Calculations on KNbO3 in P4mm with r2SCAN meta-GGA yield a unit-cell parameter a of 3.977 Å. In the lab, KNbO3 (P4mm) shows a = 3.997, c = 4.064 Å (tetragonal, phase above 224 C).
Calculations on hafnium substituting for yttrium (8-fold site) in orthorhombic Y3SbO7 in No. 63 (site fraction 1/12) with HSE06 hybrid DFT yield a unit-cell parameter a of 7.486 Å, a length of lattice vector b of 10.49 Å, a unit-cell edge length c of 7.396 Å, an average distance from the impurity site to the 8 nearest atoms of 2.420 Å and a relative change in mean atomic volume of 0.536 %.
Calculations on tetragonal Pt3Al in No. 127 with r2SCAN meta-GGA yield a unit-cell parameter a of 5.473 Å and a unit-cell edge length c of 7.876 Å. In the lab, it shows a = 5.465, c = 7.804 Å (GaPt3 type, powder XRD with LaB6 standard).
Calculations on tetragonal Ag4Zn5Al in No. 123 with DFT (PBEsol) yield a unit-cell parameter a of 2.783 Å, a unit-cell edge length c of 19.70 Å, a density of 8.546 g/cm^3, an avg. NN distance rNN of 2.777 Å and a separation of the closest pair of atoms of 2.771 Å.
Calculations on Cu substituting for Hg in CdHgS2 in Pna21 (1 in 8) with r2SCAN meta-GGA yield a unit-cell parameter a of 7.148 Å, a length of lattice vector b of 8.272 Å, a unit-cell edge length c of 6.780 Å, an average distance from the impurity site to the 4 nearest atoms of 2.308 Å and a relative change in mean atomic volume of -2.569 %.
With r2SCAN meta-GGA, we obtain for Hf substituting for Ta in Y3TaO7 in Cmcm (1 in 4) a unit-cell parameter a of 7.392 Å, a length of lattice vector b of 10.54 Å, a unit-cell edge length c of 7.476 Å, an average distance from the impurity site to the 6 nearest atoms of 2.067 Å and a relative change in mean atomic volume of 0.419 %.
Calculations on trigonal VTa4NbC6 in No. 164 with r2SCAN meta-GGA yield a unit-cell parameter a of 3.132 Å and a unit-cell edge length c of 15.25 Å.
With r2SCAN meta-GGA, we obtain for tellurium substituting for zinc in orthorhombic copper zinc silicon sulfide (site fraction 1/4) a unit-cell parameter a of 7.444 Å, a length of lattice vector b of 6.449 Å, a unit-cell edge length c of 6.185 Å, an average distance from the impurity site to the 4 nearest atoms of 2.814 Å and a relative change in mean atomic volume of 3.605 %.
Calculations on mercury substituting for indium in orthorhombic Y5InGa2 in No. 69 (site fraction 1/4) with r2SCAN meta-GGA yield a unit-cell parameter a of 10.92 Å, a length of lattice vector b of 10.92 Å, a unit-cell edge length c of 14.43 Å, an average distance from the impurity site to the 10 nearest atoms of 3.305 Å and a relative change in mean atomic volume of -0.412 %.
With r2SCAN+D3(BJ), we obtain for trigonal Hf2TaSSe5 in No. 156 a unit-cell parameter a of 3.644 Å and a unit-cell edge length c of 18.49 Å.
With HSE06 hybrid DFT, we obtain for triclinic KCr3O8 in No. 2 a unit-cell parameter a of 5.150 Å, a length of lattice vector b of 5.150 Å and a unit-cell edge length c of 7.763 Å.
With r2SCAN meta-GGA, we obtain for I substituting for Te (4-fold site) in Rh3Te8 in R-3 (1 in 24) a unit-cell parameter a of 9.270 Å, a unit-cell edge length c of 11.18 Å, an average distance from the impurity site to the 4 nearest atoms of 2.928 Å and a relative change in mean atomic volume of 0.833 %.
Calculations on tantalum substituting for zirconium in orthorhombic ZrCoSi in No. 62 (site fraction 1/8) with r2SCAN meta-GGA yield a unit-cell parameter a of 6.413 Å, a length of lattice vector b of 3.810 Å, a unit-cell edge length c of 7.077 Å, an average distance from the impurity site to the 16 nearest atoms of 2.951 Å and a relative change in mean atomic volume of -1.519 %.
Calculations on In substituting for Bi in Bi2O2Se in I4/mmm (1 in 10) with HSE06 hybrid DFT yield a unit-cell parameter a of 3.857 Å, a unit-cell edge length c of 12.23 Å, an average distance from the impurity site to the 4 nearest atoms of 2.265 Å and a relative change in mean atomic volume of -1.095 %.
With r2SCAN meta-GGA, we obtain for cadmium substituting for lithium in rhombohedral LiThNSe in No. 166 (site fraction 1/8) a unit-cell parameter a of 4.088 Å, a unit-cell edge length c of 32.37 Å, an average distance from the impurity site to the 7 nearest atoms of 2.802 Å and a relative change in mean atomic volume of 2.100 %.
With r2SCAN meta-GGA, we obtain for antimony substituting for tin in orthorhombic In2SnTeO8 in No. 65 (site fraction 1/4) a unit-cell parameter a of 6.672 Å, a length of lattice vector b of 6.966 Å, a unit-cell edge length c of 6.442 Å, an average distance from the impurity site to the 6 nearest atoms of 2.032 Å and a relative change in mean atomic volume of 0.703 %.
Calculations on SiCo3Ge2 in P6/mmm with r2SCAN meta-GGA yield a unit-cell parameter a of 4.851 Å, a unit-cell edge length c of 3.856 Å, a density of 7.398 g/cm^3, an avg. NN distance rNN of 2.390 Å and a mean nearest-neighbour (NN) distance of silicon for a coordination number of 6 of 2.426 Å.
With r2SCAN meta-GGA, we obtain for antimony substituting for lead (site 2 of 2) in monoclinic ordered PbSe0.5Te0.5 in No. 12 (site fraction 1/18) (remark: doubtful: the cells may differ in a second way, such as a distortion that only some of them made, so their differences needn't come from the stated change) a unit-cell parameter a of 7.759 Å, a length of lattice vector b of 13.49 Å, a unit-cell edge length c of 7.909 Å, an average distance from the impurity site to the 6 nearest atoms of 3.113 Å and a relative change in mean atomic volume of 0.816 %.
With r2SCAN meta-GGA, we obtain for tin substituting for gallium (site 2 of 7) in monoclinic InGa7P5As3 in No. 6 (site fraction 1/28) a unit-cell parameter a of 6.896 Å, a length of lattice vector b of 3.973 Å, a unit-cell edge length c of 13.11 Å, an average distance from the impurity site to the 4 nearest atoms of 2.545 Å and a relative change in mean atomic volume of 1.348 %.
Calculations on substitutional ruthenium in hcp iron (site fraction 1/36) with DFT (PBEsol) (remark: doubtful) yield a unit-cell parameter a of 2.438 Å, a unit-cell edge length c of 3.865 Å and an average distance from the impurity site to the 12 nearest atoms of 2.447 Å.
With r2SCAN meta-GGA, we obtain for zirconium substituting for titanium in tetragonal TiRhCu2 in No. 139 (site fraction 1/9) a unit-cell parameter a of 3.592 Å, a unit-cell edge length c of 8.178 Å, an average distance from the impurity site to the 12 nearest atoms of 2.708 Å and a relative change in mean atomic volume of 1.290 %.
With r2SCAN meta-GGA, we obtain for Cs substituting for Ba in BaCrS2 in P4/nmm (1 in 8) a unit-cell parameter a of 4.619 Å, a unit-cell edge length c of 9.203 Å, an average distance from the impurity site to the 14 nearest atoms of 3.640 Å and a relative change in mean atomic volume of 1.133 %.
Calculations on a (010) slab of Hf3Pd2NiGaAl2 (~12 Å thick ({10-10} of the parent hexagonal lattice)) with DFT (PBEsol) yield a unit-cell parameter a of 3.425 Å, a length of lattice vector b of 7.068 Å, an avg. NN distance rNN of 2.588 Å and a z_max − z_min of the atomic positions of 10.51 Å.
Calculations on silicon substituting for carbon (site 3 of 3) in orthorhombic CrZrTaC3 in No. 44 (site fraction 1/15) with DFT (PBEsol) yield a unit-cell parameter a of 3.166 Å, a length of lattice vector b of 4.573 Å, a unit-cell edge length c of 9.200 Å and a relative change in mean atomic volume of 2.577 %.
Calculations on silver substituting for palladium (next to 2 Mn, 2 Ni and 8 Pd) in tetragonal MnPd6Ni in No. 123 (site fraction 1/24) with r2SCAN meta-GGA yield a unit-cell parameter a of 3.871 Å, a unit-cell edge length c of 7.774 Å and an average distance from the impurity site to the 12 nearest atoms of 2.759 Å.
With r2SCAN+D3(BJ), we obtain for trigonal Nb2W2S7Te in No. 156 a unit-cell parameter a of 3.274 Å and a unit-cell edge length c of 25.12 Å.
Calculations on tetragonal IrRhNi2Al4 in No. 123 with r2SCAN meta-GGA yield a unit-cell parameter a of 2.940 Å, a unit-cell edge length c of 11.64 Å, a density of 8.592 g/cm^3, an avg. NN distance rNN of 2.518 Å and a separation of the closest pair of atoms of 2.498 Å.
Calculations on tantalum substituting for niobium in A15 Nb3Sb (site fraction 1/24) with r2SCAN meta-GGA yield a unit-cell parameter a of 5.278 Å, an average distance from the impurity site to the 14 nearest atoms of 3.065 Å and a relative change in mean atomic volume of -0.007 %.
With r2SCAN meta-GGA, we obtain for germanium substituting for gallium in hexagonal Hf6CuGa2 in No. 189 (site fraction 1/6) a unit-cell parameter a of 7.687 Å, a unit-cell edge length c of 3.401 Å, an average distance from the impurity site to the 9 nearest atoms of 2.869 Å and a relative change in mean atomic volume of -0.211 %.
With r2SCAN+D3(BJ), we obtain for vanadium substituting for platinum in monoclinic PtS2O8 in No. 12 (site fraction 1/4) a unit-cell parameter a of 9.545 Å, a length of lattice vector b of 6.690 Å, a unit-cell edge length c of 4.552 Å, an average distance from the impurity site to the 6 nearest atoms of 1.943 Å and a relative change in mean atomic volume of -0.465 %.
Calculations on monoclinic LaPdAl2Ge in No. 5 with r2SCAN meta-GGA yield a unit-cell parameter a of 5.973 Å, a length of lattice vector b of 11.03 Å, a unit-cell edge length c of 4.113 Å, a density of 6.284 g/cm^3, an avg. NN distance rNN of 2.672 Å and a mean nearest-neighbour (NN) distance of aluminum for a coordination number of 4 of 2.562 Å.
With r2SCAN meta-GGA, we obtain for Sr8BiSb5 in I-4 a unit-cell parameter a of 10.04 Å and a unit-cell edge length c of 10.01 Å.